[evGW0@r2SCAN] PtS₂ (R3̄m, #166), -3.6% biaxial strain in (0001), no Poisson relaxation: computed direct band gap = 1.569 eV
[HLE17] Na₂PbGeSe₄ (Cm, #8), under biaxial strain of +2.25% in the (010) plane: computed direct band gap = 1.910 eV
[evGW0@r2SCAN] ordered Mg₀.₆Zn₀.₄O (I4/mmm, #139): computed direct band gap = 5.715 eV
[AM05] ordered PbSe₀.₆Te₀.₄ (Immm, #71), under an applied pressure of 4 GPa (remark: doubtful: the gap is so narrow that the bands may be crossed or inverted): computed direct band gap = 0.168 eV
[ωB97X] KIn₂F₇ (Cmmm, #65): computed direct band gap = 11.25 eV
[HISS+SOC] ordered SrS₀.₇₅Se₀.₂₅ (Pm3̄m, #221): computed direct band gap = 3.675 eV
[r2SCAN0] Sc3Al2N5 (R-3m): computed direct band gap = 3.739 eV
[DD-r2SCANH] Cs₂SnClBr₅ (I4mm, #107): computed direct band gap = 4.364 eV
[DFT-HSE06] Al3P2As (P3m1), at 2 GPa: computed direct band gap = 3.302 eV
[DFT-HSE06] ordered In₁.₅Ga₀.₅O₃ (R3, #146): computed direct band gap = 3.124 eV
[GW (G₀W₀@HSE06)] GaAl₅P₆ (P4̄m2, #115), under an applied pressure of 4 GPa: computed direct band gap = 2.404 eV
[r2SCAN0] MgSb₂O₆ (P3̄1m, #162): computed direct band gap = 5.576 eV; vs measured: MgSb2O6 (P42/mnm): optical gap = 4.3 eV (powder, optical)
[DFT-HSE06] perovskite LaScO₃, uniaxial strain ∥ [010]: -1.2%: computed direct band gap = 5.810 eV; vs measured: unstrained LaScO3 (Pnma): band gap = 6.0 eV (onset of optical conductivity)
[HSEsol] HfAuAl (F4̄3m, #216): computed direct band gap = 1.117 eV
[evGW0@r2SCAN] delta-GaSe (P6₃mc, #186), uniaxial strain ∥ [112̄0]: +2%: computed direct band gap = 2.010 eV; vs measured: GaSe (P63mc): band gap = 3.5 eV (film, 1 layer, 77 K, scanning tunnelling spectroscopy)
[DFT-PBEsol] ordered PbS₀.₈Se₀.₂ (R3m, #160): computed direct band gap = 1.636 eV